Simulation summary

Within DFT-PBEsol, SnInO3Br in Pmmm (+2.4% biaxial strain parallel to (001)) is found to have a calculated band gap of 0.00 eV.
Within DFT-PBE, TiMg4N4 in P-43m is found to have a formation energy of -0.49 eV per atom.
In the lab, AlFe (Pm-3m) shows a density of 5.56 g/cm³ and a = 2.917 Å (B2, powder, before milling, long-range order parameter 0.885, XRD full-pattern fitting). Within DFT-PBE, B2 AlFe is found to have a density of 5.795 g/cm³, a mean distance to the nearest neighbour of 2.489 Å, a lattice constant a of 2.874 Å and a mean distance from the Al site to its 12 nearest neighbours of 2.617 Å.
Al2GaIn2N5 in Cm was studied in PET-MAD-S 1.6 (machine-learned potential), where its shear modulus (Hill average) equals 93.46 GPa, its Young's modulus (Hill average) equals 238.3 GPa, its Poisson's ratio (Hill average) equals 0.275, its Vickers hardness (empirical estimate) equals 14.11 GPa, its longitudinal speed of sound in a polycrystal equals 7.305 km/s and its transverse speed of sound in a polycrystal equals 4.071 km/s.
BaCl2 in Pnma (-3.6% (001) biaxial strain, out-of-plane dimension fixed) was studied in DFT (LDA), where its calculated band gap equals 4.48 eV.
Ni3Pd2Co in C2 was studied in MACE-MPA-0 (machine-learned potential) (remark: without LO-TO splitting), where its highest zone-center phonon equals 250 cm⁻¹.
CdInAlO4 in R3m was studied in DFT-PBEsol, where its lattice constant a equals 3.321 Å, its lattice constant c equals 27.00 Å, its density equals 6.149 g/cm³, its mean distance to the nearest neighbour equals 1.997 Å, its shortest distance from O to its first shell of neighbours equals 1.844 Å and its longest distance from O to its first shell of neighbours equals 2.211 Å.
In experiments on unstrained CdGeP2 (chalcopyrite, I-42d), the density is 4.48 g/cm³. Within DFT-PBEsol, CdGeP2 in R3m (-1.5% biaxial strain parallel to (0001)) is found to have a lattice constant a of 3.951 Å, a lattice constant c of 19.85 Å, a density of 4.587 g/cm³, a mean distance to the nearest neighbour of 2.351 Å, a shortest distance from Ge to its first shell of neighbours of 2.248 Å and a longest distance from Ge to its first shell of neighbours of 2.459 Å.
Experiment gives Nb (Im-3m) a bulk modulus of 170 GPa (polycrystal, 293 K). Nb in Im-3m was studied in DFT-PBEsol, where its bulk modulus equals 188 GPa.
Within DFT-HSE06, ZrHf3Se5Te3 in Pm (-1.5% biaxial strain parallel to (001)) is found to have a calculated band gap of 0.00 eV.
LiCaCu4 in Cmmm (+1% biaxial strain in the (100) plane) was studied in DFT-PBE, where its longest distance from Cu to its first shell of neighbours equals 3.052 Å and its strain normal to the (100) plane equals -0.735 %.
ZnCd2Se3 in P3m1 was studied in DFT-r2SCAN, where its volume equals 26.6 Å³ per atom.
Pb2TiBeSr in P4/nmm (+1.5% (001) biaxial strain, out-of-plane dimension fixed) was studied in DFT-PBE, where its mean distance to the nearest neighbour equals 2.888 Å.
Cu2Al2SSe3 in C2 was studied in PET-OMAD-S (machine-learned potential), where its shear modulus (Hill average) equals 27.91 GPa and its Young's modulus (Hill average) equals 74.38 GPa.
Experiment gives Co (cubic close-packed (fcc), nanocrystalline, Fm-3m) an ordered moment of 1.8 μB (film, 21.6 nm, for Co, 300 K, SQUID magnetometry). Within DFT-PBE, beta-Co is found to have a density of states within about 0.2 eV of the Fermi level of 1.123 states/eV per atom, a mean Fermi velocity of 3.810 10⁵ m/s, a spin polarisation near the Fermi level of -73.53 % and a largest spin moment on one atom of 1.676 μB.
ZnCu2MgO4 in P3m1 was studied in DFT-PBEsol, where its density equals 5.082 g/cm³, its mean distance to the nearest neighbour equals 1.945 Å, its lattice constant a equals 3.206 Å, its lattice constant c equals 10.31 Å and its mean distance from the Cu site to its 4 nearest neighbours equals 1.949 Å.
ScInO3 in R3c (+0.5% biaxial strain in the (10-10) plane) was studied in DFT-r2SCAN, where its energy relative to the unstrained cell equals 0.517 meV/atom and its mean in-plane stress, positive in tension equals 1.347 GPa.
Within DFT (LDA), ScIn3Cu4O8 in C2/m (remark: doubtful) is found to have a hole mass (harmonic mean over directions) of 3.930 m_e.
TaInAg2O5 in P4mm was studied in DFT-PBEsol (remark: doubtful), where its density of states within about 0.2 eV of the Fermi level equals 0.063 states/eV per atom.
Within r²SCANh, MnSe2O6 in P21/c (+1.5% uniaxial strain along [001]) is found to have a magnetic moment of 0.33 μB per atom.
Ti4CN in I-4m2 was studied in DFT (LDA), where its calculated band gap equals 0.00 eV.
SnSi3CGe3 in Pm (+1% biaxial strain in the (001) plane) was studied in optB88-vdW, where its density of states within about 0.2 eV of the Fermi level equals 0.134 states/eV per atom.
ReNbS2Se2 in R3m (at p = 2 GPa) was studied in PBE+D3(BJ), where its density of states within about 0.2 eV of the Fermi level equals 0.526 states/eV per atom.
Within PBE+U, BiCoO3 in Pnma is found to have a formation energy of -1.42 eV per atom.